Computed values

hexagonal B2C6Co6Nb7 (P6/m, no. 175) was studied in DFT-PBE, where its a-axis length equals 9.525 Å and its cell length c equals 3.038 Å.

Within PET-OMat-S (machine-learned potential), hexagonal N5Nb4V (P-6m2, no. 187) (-2% biaxial strain in the (0001) plane) is found to have a V/N of 10.3 Å^3/atom.

trigonal HfS6Sn2 (P-3m1, no. 164) (-3% biaxial strain in the (0001) plane, other dimensions held) was studied in GLLB-SC, where its effective mass of electrons equals 0.52 mₑ.

Within PET-OMAD-S (machine-learned potential), Zr2Ge2SeS (P4mm) is found to have a Hill shear modulus of 68.81 GPa, a Young's modulus (Voigt–Reuss–Hill average) of 172.1 GPa, an elastic constant C11 of 194.7 GPa, an elastic constant C12 of 90.01 GPa, an elastic constant C13 of 67.39 GPa and an elastic constant C33 of 195.6 GPa.

Within PW91, monoclinic CN2NbTa2 (Cm, no. 8) (remark: doubtful: it includes the strain energy of another functional's geometry) is found to have a formation energy per atom of -0.87 eV per atom.

Within DFT-PBEsol, tetragonal ordered PbHf0.5Zr0.5O3 (I4/m, no. 87) is found to have a harmonic mean of the directional hole effective masses of 0.737 mₑ.

hexagonal ordered Ge0.75Si0.25 (P-6m2, no. 187) (-2% uniaxial strain along [0001]) was studied in DFT-PBE, where its V/N equals 22.7 Å^3/atom.

Within DFT-r2SCAN, CoWP (Pnma) (+2.4% shear strain between [010] and [001]) is found to have a DOS within ~0.4 eV of E_F of 0.556 states/eV per atom, an energy difference ΔE with respect to the unstrained lattice of 2.702 meV/atom and a shear stress component of 2.990 GPa.

orthorhombic O2Si (Pccn, no. 56) (+1.6% biaxial strain in the (100) plane, other dimensions held) was studied in non-SCC DFTB (tight binding), where its energy difference ΔE with respect to the unstrained lattice equals 6.160 meV/atom and its avg. in-plane stress (+ = tension) equals 4.625 GPa.

tetragonal RuTa2W (P4/mmm, no. 123) (+3% uniaxial strain along [110], other dimensions held) was studied in DFT-PBEsol, where its average nearest-neighbor distance ⟨d_NN⟩ equals 2.748 Å, its minimum first-shell distance around Ta equals 2.746 Å and its largest Ta–ligand distance in the first coordination shell equals 2.809 Å.

rhombohedral GeN2Zn (R3m, no. 160) (at 10 GPa) was studied in DFT-PBEsol (remark: without LO-TO splitting), where its highest phonon wavenumber at q = 0 (without LO–TO splitting) equals 812 cm⁻¹. In the lab, GeN2Zn (Pna21) at ambient pressure shows a highest zone-centre phonon of 785.9 cm⁻¹ (single crystal, polarized micro-Raman).

Within DFT-PBEsol, tetragonal CoCuMo2 (P4/mmm, no. 123) (on the lattice of CoCuAl2) is found to have a calculated bandgap energy of 0.00 eV.

Within DFT-PBE, cubic Ga4Mn (Im-3m, no. 229) (-2% uniaxial strain along [110]) is found to have a magnetic moment of 0.00 Bohr magnetons per atom.

Within DFT-r2SCAN, trigonal PtSn2Zn (P-3m1, no. 164) is found to have a formation energy per atom of -0.33 eV per atom.

Within DFT-PBE, trigonal CoPd (P3m1, no. 156) is found to have a ρ of 10.30 g/cc, an average nearest-neighbor distance ⟨d_NN⟩ of 2.535 Å, an a-axis length of 2.683 Å, a cell length c of 8.552 Å and a ⟨d_NN⟩ (Pd site, 12-fold coordination) of 2.717 Å.

Within DFT-PBEsol, In3Ga2AlN6 (P3m1) (+3% shear strain between [11-20] and [1-100]) is found to have an average nearest-neighbor distance ⟨d_NN⟩ of 1.989 Å, a minimum first-shell distance around N of 1.868 Å and a largest N–ligand distance in the first coordination shell of 2.180 Å.

K3Fe2F7 (I4/mmm) was studied in DFT-r2SCAN, where its maximum local spin moment equals 3.670 μB.

orthorhombic PdSSe (Pca2_1, no. 29) (+1.6% biaxial strain in the (001) plane) was studied in DFT-PBE, where its calculated bandgap energy equals 0.00 eV. Experiment gives unstrained PdSSe (alloy, Pbca) a band gap of 0.65 eV.

Within DFT-PBE, hexagonal Na2Se (P6_3/mmc, no. 194) (on the lattice of Na2S) is found to have an average nearest-neighbor distance ⟨d_NN⟩ of 2.860 Å and a ⟨d_NN⟩ (Se site, 3-fold coordination) of 2.704 Å.

Within DFT-PBE, orthorhombic CSiZr2 (Pmm2, no. 25) (remark: doubtful) is found to have a DOS within ~0.2 eV of E_F of 0.343 states/eV per atom.

Within DFT-PBEsol, monoclinic As2Nb (C2/m, no. 12) (started as C2/m) is found to have a V/N of 17.7 Å^3/atom. Experiment gives it a volume of 18.01 Å³/atom (295 K, diffraction).

Within GFN1-xTB (tight binding), monoclinic ordered Ge0.25Si0.75 (Cm, no. 8) (-1.5% uniaxial strain along [100]) is found to have a harmonic mean of the directional hole effective masses of 0.346 mₑ, an energy difference ΔE with respect to the unstrained lattice of 1.813 meV/atom and a uniaxial normal stress (compression negative) of -1.720 GPa.

orthorhombic Cl2F2Ti (Cmmm, no. 65) (+1% biaxial strain in the (010) plane, other dimensions held) was studied in rev-vdW-DF2 (remark: doubtful), where its harmonic mean of the directional hole effective masses equals 1.536 mₑ.

cubic Bi3InN4 (Pm-3m, no. 221) was studied in WC, where its calculated bandgap energy equals 0.00 eV.